crystal & space group & experimental value & theory & mean atomic volume [Å³/atom] \\
\hline
K2TiGeS5 & Cmc21 & - & r²SCAN+rVV10 & 24.2 \\
Ba2YV2F11 & P32 & - & r²SCAN+U & 14.8 \\
Y4SiSe3 & I4/mmm, #139 & - & r2SCAN & 24.3 \\
Sc2Ni3Rh & R-3m & - & r2SCAN & 14.1 \\
LaAu8Zn4 & I4/mmm, #139 & - & r2SCAN & 17.8 \\
FrICl6 & R-3m, #166 & - & r²SCAN+rVV10 & 31.8 \\
samarium sesquitelluride (Sm2Te3) & Pnma, #62 & - & r²SCAN+rVV10 & 31.4 \\
C18H17NO & P-1, #2 & - & r²SCAN+rVV10 & 8.7 \\
TiV2Ga3 & Cmmm, #65 & - & r2SCAN & 14.7 \\
ZnIn2CrO6 & P1, #1 & - & r²SCAN+U & 11.3 \\
GaMo3S6 & Imm2, #44 & - & r2SCAN & 18.1 \\
anti-Th3P4-type Y4Sb3 & - & volume = 26.47 Å³/atom (diffraction) & r²SCAN+rVV10 & 27.7 \\
Fr2LiTaS4 & Fddd, #70 & - & r²SCAN+rVV10 & 32.3 \\
ErCo9Si2 & I4_1/amd, #141 & - & r2SCAN & 12.1 \\
Hf2Ir6B & Fm-3m & - & r2SCAN & 14.5 \\
Ti2Pd2Zn & P4/mbm, #127 & - & r2SCAN & 16.0 \\